First-principles data

Q: What does DFT-r2SCAN give for Cd substituting for Hg in MgHgSe2 (space group P21/m) (1 in 8)?
A: The energy of substitution is -0.72 eV.

Q: What does DFT-r2SCAN give for cerium replacing lanthanum (Ce_{La}) (16-fold site) in La₃Ir₇Pt₂ (space group No. 12) (1-in-9 replacement)?
A: The energy of substitution is -0.39 eV.

Q: What does DFT-r2SCAN give for BaAuSn(112̄0) (space group No. 194) (9.4 Å thin film)?
A: The mean nearest-neighbour (NN) spacing is 2.954 Å, the film thickness (nucleus to nucleus) is 7.549 Å and the smallest interatomic separation is 2.677 Å.

Task: estimate the SCAN+rVV10 result for PtSbSe(010) (space group No. 31) (10.3 Å thin film) (remark: doubtful: it includes the strain energy of another functional's geometry).
Answer: surface energy σ 1.52 J m-2

Q: What does DFT-r2SCAN give for Ca₃Zn₂Cd₂ (space group No. 71)?
A: The average nearest-neighbor distance around Cd (CN = 2) is 2.782 Å.

Q: What does DFT-r2SCAN give for SrIr₄Ga₂Ge₄(001) (space group No. 121) (13.4 Å thin film)?
A: The surface energy σ is 1.75 J m-2.

Q: What does HSEsol give for a neutral Zr interstitial in Zr3SnTe8 (space group P63mc) (24-atom cell)?
A: The density of states N(E) averaged over approximately EF ± 0.4 eV is 0.274 states/eV per atom.

Task: estimate the HISS result for Cs2PdSe2 (space group Pbam).
Answer: VRH shear modulus G 10.71 GPa, polycrystalline Young's modulus (Hill) 28.55 GPa, maximum zone-centre phonon frequency ω_max of the modelled cell 243.5 cm⁻¹, VRH Poisson's ratio 0.333, aggregate compressional wave velocity VP 2.813 km/s and transverse sound velocity vt of the polycrystalline aggregate 1.407 km/s

Task: estimate the DFT-HSE06 result for a neutral Ga vacancy (site 1 of 6) in InGa6P5As2 (space group R3m) (42-atom cell, from the pure elements) (remark: doubtful: it includes the strain energy of another functional's geometry).
Answer: defect formation energy 5.17 eV

Q: What does PET-OMAD-S (machine-learned potential) give for the (110) surface of MgZr2Pt (space group P4mm) (11.7 Å film)?
A: The surface energy σ is 1.45 J m-2.

Q: What does DFT-r2SCAN give for CuAgZnGeSe₄ (space group No. 5)?
A: The density is 5.572 g/cm³, the mean nearest-neighbour (NN) spacing is 2.439 Å, the average nearest-neighbor distance around Ag (CN = 4) is 2.602 Å and the average nearest-neighbor distance around Cu (CN = 4) is 2.401 Å.

Task: estimate the DFT (LDA) result for LaYBiTe(112̄0) (space group No. 160) (4.5 Å thin film).
Answer: density of states N(E) averaged over approximately EF ± 0.2 eV 0.722 states/eV per atom

Task: estimate the r2SCAN+rVV10 result for cobalt replacing molybdenum (Co_{Mo}) in MAX-phase Mo₂GaC (1-in-16 replacement).
Answer: energy of substitution 0.75 eV

Q: What does PET-OMat-S+D3(BJ) (machine-learned potential) give for a neutral Hf vacancy (site 2 of 4) in Hf4ZrS9Se (space group P3m1) (60-atom cell, from the pure elements) (remark: doubtful: the cell, or its vacuum, may be too small for this result)?
A: The defect formation energy is 6.38 eV.

Q: What does DFT-r2SCAN give for Au substituting for Ru in CaRu2Zn2B (space group P4/mmm) (1 in 8)?
A: The unit-cell parameter a is 4.191 Å, the lattice parameter c is 5.443 Å, the average bond length at the dopant site (2 nearest neighbors) is 2.177 Å and the relative change in volume per atom is 1.071 %.

Task: estimate the DFT (LDA) result for the (110) surface of MnGa2O4 (space group C2/m) (14.3 Å film) (remark: not the ground state; doubtful: it includes the strain energy of another functional's geometry).
Answer: surface energy σ 1.17 J m-2

Q: What does DFT-HSE06 give for Mg₂AgGaSe₄ (space group No. 121)?
A: The average volume per atom is 25.8 Å³/atom.

Q: What does DFT-PBEsol give for the (11-20) surface of Sc4PtNi2Au (space group R-3m) (4.6 Å film)?
A: The computed energy gap is 0.00 eV.

Task: estimate the DFT-r2SCAN result for Ag substituting for Cd (site 4 of 6) in Cd6STe5 (space group P3m1) (1 in 18).
Answer: energy of substitution 1.48 eV

Q: What does HSEsol give for HfNb₃In₂ (space group No. 1)?
A: The computed energy gap is 0.00 eV.

Q: What does MACE-MPA-0 (machine-learned potential) give for Ba₂CdB₂O₆(100) (space group No. 12) (4.2 Å thin film)?
A: The surface energy σ is 0.77 J m-2.

Task: estimate the DFT-r2SCAN result for MgLa₉Sn₂ (space group No. 123).
Answer: unit-cell parameter a 5.080 Å and lattice parameter c 15.14 Å

Q: What does N12 give for RuFeP₄ (space group No. 10) (remark: doubtful: it includes the strain energy of another functional's geometry)?
A: The formation enthalpy is -0.65 eV/atom.

Task: estimate the DFT-r2SCAN result for MnCoGe (space group No. 63).
Answer: magnetic moment 1.45 Bohr magnetons per atom
In the lab, MnCoGe (Pnma) shows a saturation moment per atom of 1.387 μB (polycrystal, 5 K, SQUID magnetometry).

Q: What does DFT-PBEsol give for Ru substituting for Co (8-fold site) in MnCo4Ga3 (space group R-3m) (1 in 16)?
A: The unit-cell parameter a is 4.019 Å, the lattice parameter c is 19.71 Å, the average bond length at the dopant site (8 nearest neighbors) is 2.496 Å and the relative change in volume per atom is 1.133 %.

Task: estimate the HSE03 result for a (001) film of MgRuO4 (about 8 Å thick ({101} on the underlying tetragonal axes), with S for the outermost O) (remark: doubtful: the cells may be in different spin or electronic states, so their differences needn't come from the stated change).
Answer: magnetic moment 0.33 Bohr magnetons per atom

Task: estimate the DFT-PBEsol result for Ge substituting for Ga (site 3 of 4) in CdGa5Al5O16 (space group Cm) (1 in 5) (remark: doubtful).
Answer: net spin magnetization integrated over the cell 0.125 Bohr magnetons and largest on-site spin moment 0.031 Bohr magnetons

Q: What does SCAN give for a two-dimensional (2D) nanosheet of SnGeSSe (space group No. 11) (2 layers thick)?
A: The ionization potential is 4.96 eV.

Task: estimate the vdW-DF2 result for BaLa₈Ir₄(110) (space group No. 12) (8.2 Å thin film).
Answer: electron work function 1.96 eV

Q: What does HSE03 give for In₄AlP₄As(100) (space group No. 119) (6.2 Å thin film) (remark: doubtful: it includes the strain energy of another functional's geometry)?
A: The surface energy σ is 0.74 J m-2.

Q: What does r2SCAN+SOC give for vanadium replacing tantalum in TaReSi (space group No. 157) (1-in-9 replacement)?
A: The density of states N(E) averaged over approximately EF ± 0.4 eV is 0.555 states/eV per atom.

Q: What does DFT-r2SCAN give for RbZnP(112̄0) (space group No. 194) (6.1 Å thin film)?
A: The surface energy σ is 0.50 J m-2.